Cu1 Mg1 (No. 221); r²SCAN; net magnetic moment μ: 0.00 Bohr magnetons per atom
Sr4TiTa3O12 (Im-3m), (310) surface; r²SCAN; specific surface energy: 1.28 J/m^2
Al1 As1 Be4 Se4 (No. 36); HSE06; theoretical E_g (direct): 3.66 eV; theoretical band gap including spin-orbit coupling: 3.31 eV; theoretical density: 4.14 g/cc; formation energy with respect to competing phases: 45 meV atom⁻¹
P4 Si2 Ta1 (No. 164); r²SCAN+D4; shear modulus G: 39 GPa; Young's modulus E: 93 GPa
Cu3 S5 Sc2 Tl1 (No. 63), temperature: 300; HSE06; component of the lattice thermal conductivity tensor along c at 300 K (DFT-HSE06, BTE): 0.98 W/m-K
LaMnGeO5 (Pbam); r²SCAN+U; shear modulus G: 65 GPa; Young's modulus E: 172 GPa
Be1 La3 S7 Ti1 (No. 173); r²SCAN with independent particles and HSE06's gap, at long wavelengths; zero-frequency birefringence at the independent-particle level: 0.487; index of refraction n(λ → ∞) at the independent-particle level: 2.66
ErCoGa (Pnma); r²SCAN; intermediate-to-maximum principal plasma frequency ratio: 0.81; flat-surface absorptance averaged over the solar spectrum: 45 %; visible light transmission (VLT) at 10 nm film thickness: 26 %; negative of the ratio of the real to the imaginary part of the permittivity at 300 nm: 0.03; reflectance at 300 nm: 43 %; reflectance contrast between polarisations at 300 nm: 7 points
La2 Ni1 S1 (No. 63); r²SCAN, with independent particles; imaginary refractive index k of the film at 248 nm: 1.39; film n at 248 nm: 1.88
B2 Ba1 Pt2 (No. 139), (100) face; LDA; workfunction: 4.42 eV
B4 Ir2 Rh3 Sr2 (No. 69); r²SCAN; atomic volume: 14.4 Å^3/atom
Be1 P2 Sn1 (No. 156); r²SCAN; atomic volume: 18.4 Å^3/atom
Cs2S2O5 (P21/m); r²SCAN+rVV10; B_0: 23 GPa
Mo2 O7 Sr1 (No. 14); r²SCAN; E_form: -2.46 eV per atom
rhombohedral LaAlO3, temperature: 300; r²SCAN; largest principal value of the r2SCAN BTE lattice thermal conductivity tensor at 300 K: 11.27 W/m-K; r2SCAN-BTE orientationally averaged lattice thermal conductivity at 300 K in the isotopically pure limit: 10.01 W/m-K; four-phonon scattering rate of heat-carrying phonons normalized to their total rate at 300 K (Boltzmann equation, r2SCAN functional): 10.0 %; cutoff MFP giving half of the total lattice thermal conductivity at 300 K by the BTE with the r2SCAN meta-GGA: 4.2 nm; lattice thermal conductivity κ_a at 300 K from r2SCAN BTE calculations: 9.37 W/m-K; κ_ph(300 K) parallel to b from the Peierls–Boltzmann equation at the r²SCAN level: 9.37 W/m-K [lab value: thermal conductivity = 9 W/(m K) (295 K)]
Pa3 Rh1 Sn3 Tc2 (No. 12); r²SCAN; E_form: -0.49 eV per atom
Ge1 In1 P1 Si1 (No. 31); r²SCAN+rVV10; theoretical density: 4.44 g/cc; formation energy with respect to competing phases: 18 meV atom⁻¹; cohesive energy of the solid: 3.93 eV per atom
B18 K1 N21 (No. 6); r²SCAN+rVV10; E_form: -1.27 eV per atom
Nb8MoC9 (P-31m); r²SCAN; theoretical density: 7.84 g/cc; formation energy with respect to competing phases: 41 meV atom⁻¹; cohesive energy of the solid: 7.53 eV per atom; DOS(E_F): 0.39 per eV per atom
Ag3 F8 N1 O1 (No. 85); r²SCAN+rVV10; B_0: 43 GPa
Pa1 Ti1 U1 (No. 164); r²SCAN; net magnetic moment μ: 0.00 Bohr magnetons per atom
H3 Na1 Ra1 (No. 74); r²SCAN; net magnetic moment μ: 0.00 Bohr magnetons per atom
LiAlO2 (P-4m2); r²SCAN; shear modulus G: 65 GPa; Young's modulus E: 164 GPa
B3 Be1 O2 Sc4 (No. 187), (11-28) face; r²SCAN; workfunction: 2.99 eV
Be4 Cu1 O5 (No. 115); r²SCAN+U, with HSE06's ε∞; highest optical phonon frequency for q → 0 including the nonanalytic term: 1089 1/cm; negative-permittivity bandwidth in the 770–1250 cm⁻¹ range: 200 1/cm
rhombohedral Ni3C; r²SCAN; theoretical density: 8.15 g/cc; formation energy with respect to competing phases: 76 meV atom⁻¹; cohesive energy of the solid: 5.32 eV per atom; DOS(E_F): 0.67 per eV per atom [lab value: Ni3C (trigonal, R-3c): density = 7.957 g/cm³]
wurtzite MgS (P63mc), temperature: 300; HSE06; component of the lattice thermal conductivity tensor along c at 300 K (DFT-HSE06, BTE): 40.59 W/m-K
Cd1 I1 (No. 166); HSEsol; theoretical band gap: 2.49 eV
Be1 Li2 Si5 (No. 19); r²SCAN; B_0: 73 GPa
LiIn4P3TeS (Imm2), (010) surface; r²SCAN+rVV10; specific surface energy: 0.73 J/m^2
Ag1 Co1 Ni1 O4 (No. 10); r²SCAN; atomic volume: 11.7 Å^3/atom
Ag2 Fe1 O12 P3 Zn2 (No. 4); r²SCAN+U; E_form: -1.95 eV per atom